According to PBE, the (11-20) surface of Ti3Pt3Ge2Si (P3m1) (8.4 Å film) has a mean distance to the nearest neighbour of 2.510 Å, a distance between the film's outermost nuclei of 6.598 Å and a shortest distance between two atoms of 2.425 Å.

At the PBE level, the (010) surface of BaCa2F6 (Immm) (5.8 Å film) shows an electron affinity of 1.99 eV.

At the LDA level, a (100) slab of GaAl₄Sb₅ (Imm2) (8.7 Å film) (remark: doubtful: it includes the strain energy of another functional's geometry) shows a surface energy of 0.69 J/m2.

According to LDA, a (111) slab of PdPt₃ (Pm-3m) (11.4 Å film) has a work function of 5.91 eV.

At the PBE level, Si₅C (P3m1) shows a lattice constant a of 3.611 Å and a lattice constant c of 9.020 Å.

At the LDA level, a (11-20) slab of SnCdTe₂ (R-3m) (8.7 Å film) shows a density of states within about 0.2 eV of the Fermi level of 0.132 states/eV per atom.

According to r2SCAN+rVV10, a (11-20) slab of Ti₄CrFe₂Ni (R3m) (10.6 Å film) (remark: doubtful) has a density of states within about 0.2 eV of the Fermi level of 0.963 states/eV per atom.

According to revPBE, a V_Hf (q = 0) center in HfZrC₂ (R-3m) (28-atom cell) has a density of states within about 0.4 eV of the Fermi level of 0.295 states/eV per atom.

According to PBEsol, zinc-blende AlAs (F-43m) has a volume of 23.0 Å³/atom. Measurements on it find a volume of 22.67 Å³/atom (diffraction).

At the PBE level, a Pb_Ga center in beta-GaAlO₃ (C2/m) (25% Pb) (remark: doubtful: the moment doesn't fit the electron count, so bands are partly filled on this k-mesh) shows a net spin moment of the cell of 0.723 μB and a largest spin moment on one atom of 0.164 μB.

At the HSE06@PBE level, zinc blende SiC shows a calculated band gap of 2.26 eV. When SiC (F-43m) is measured, the band gap is 2.4 eV (3C, zincblende, 298 K).

According to PBE, a V_N (q = 0) center in TiNb₃C₂N₂ (P-6m2) (32-atom cell) has a mean outward shift of the defect site's first shell of neighbours of 0.033 Å and a largest shift of a host atom of 0.146 Å.

According to PBEsol, a nanosheet of Ge₂Sb₄Se₃Te₅ (remark: doubtful) has an electron affinity of 5.16 eV.

At the LDA level, CoNiSi₄ (P4/mmm) (remark: doubtful: it includes the strain energy of another functional's geometry) shows a formation energy of -0.56 eV/atom.

According to PBEsol, a V_Si (q = 0) center (site 4 of 4) in Ti₂SiGe (Pm) (32-atom cell, from the pure elements) has a formation energy of 2.30 eV.

According to PBE+D3(BJ), a Cl_S center in WSSe (R3m) (1 in 12) has a lattice constant a of 3.213 Å, a lattice constant c of 18.70 Å, a mean distance from the doped site to its 3 nearest neighbours of 2.496 Å and a change in volume per atom of -0.044 %.

According to PBEsol, In2Al3P3As2 (R3m) has a formation energy of -0.37 eV/atom.

At the MS2 level, Zn₂SnO₄ (Pbam) shows a calculated smallest direct gap of 1.534 eV.

At the r2SCAN+D3(BJ) level, In₂Al₂SSe₃ (P3m1) shows a volume of 26.1 Å³/atom.

At the r2SCAN+rVV10 level, SnGeSSe (R3m) (remark: doubtful: it includes the strain energy of another functional's geometry) shows a formation energy of -0.33 eV/atom.

At the PBE level, an Ag_Cu center in Cu (1 in 27) shows a lattice constant a of 3.655 Å, a mean distance from the doped site to its 12 nearest neighbours of 2.627 Å and a change in volume per atom of 1.923 %.

According to r2SCAN, a V_O (q = 0) center in RhO₂ (P4₂/mnm) (24-atom cell, O-rich) has a formation energy of 3.16 eV.

According to PBE, Ta (Im-3m) has a volume of 18.3 Å³/atom. As measured, it has a volume of 18.06 Å³/atom (diffraction).

At the r2SCAN level, a V_Te (q = 0) center (next to 2 Mg and 2 Zn) in MgZn₂Te₃ (Imm2) (30-atom cell, from the pure elements) shows a formation energy of 3.52 eV.